Simulation summary

We ran DFT-r2SCAN on Al4C2SSe (I-4) (+3.6% shear strain between [100] and [001]) and found that its energy relative to the unstrained cell is 6.397 meV/atom and its shear stress is 3.598 GPa.

When trigonal VWSe2Te2 (P3m1, trigonal) is calculated with rVV10, the bulk modulus is 42 GPa.

When CdZnIn4O8 (R3m) (-0.8% biaxial strain in the (0001) plane) is calculated with MACE-MPA-0 (machine-learned potential), the volume is 14 Å³ per atom.

We ran rVV10 on orthorhombic BSeF (Amm2, orthorhombic) and found that its formation energy is -1.2 eV per atom.

We ran TM on cubic GaAuYMg (F-43m, cubic) (-1% uniaxial strain along [110]) (remark: doubtful: the cell may not be fully relaxed) and found that its energy relative to the unstrained cell is 0.769 meV/atom and its uniaxial stress, positive in tension is -1.112 GPa.

We ran rSCAN on tetragonal ZnBeS2 (P-4m2, tetragonal) (+1.5% biaxial strain in the (001) plane) and found that its volume is 17 Å³ per atom.

When L12-ordered PtFe3 (+2.4% biaxial strain in the (110) plane) is calculated with TM, the density of states within about 0.2 eV of the Fermi level is 0.901 states/eV per atom, the mean Fermi velocity is 3.336 10⁵ m/s, the spin polarisation near the Fermi level is -64.49 %, the largest spin moment on one atom is 2.803 μB, the energy relative to the unstrained cell is 5.381 meV/atom and the mean in-plane stress, positive in tension is 3.817 GPa. In experiments on unstrained PtFe3 (Pm-3m), the ordered moment is 2.7 μB (for Fe).

When tetragonal AlAgSiSe4 (I-4, tetragonal) (+2% uniaxial strain along [001]) is calculated with DFT-PBEsol, the energy relative to the unstrained cell is 0.911 meV/atom and the uniaxial stress, positive in tension is 0.636 GPa.

We ran TASK on monoclinic AgLaCaS3 (P2_1/m, monoclinic) and found that its calculated smallest direct gap is 2.263 eV.

We ran HSE12 on In3Al3P5As (P3m1) and found that its calculated band gap is 1.9 eV.

When rhombohedral GeSbSe3 (R3m, rhombohedral) is calculated with rVV10 (remark: without LO-TO splitting), the highest zone-center phonon is 211 cm⁻¹.

When orthorhombic TlAl2Ir3Mn3Ta3 (Imm2, orthorhombic) is calculated with PET-OMat-S (machine-learned potential), the lowest optical phonon at the zone centre (negative if imaginary) is 88.82 cm⁻¹.

When rhombohedral Li2CsAsBr6 (R-3, rhombohedral) is calculated with r2SCAN0, the calculated band gap is 4.8 eV.

We ran rVV10 on rhombohedral ZnSnSe2 (R3m, rhombohedral) and found that its lowest optical phonon at the zone centre (negative if imaginary) is 32.25 cm⁻¹.

We ran vdW-DF-cx on rhombohedral YIn2Sc2N5 (R3m, rhombohedral) and found that its volume is 13 Å³ per atom.

We ran SG4 on tetragonal bismuth oxytelluride (Bi2O2Te) (I4/mmm, tetragonal) and found that its lowest optical phonon at the zone centre (negative if imaginary) is 61.13 cm⁻¹.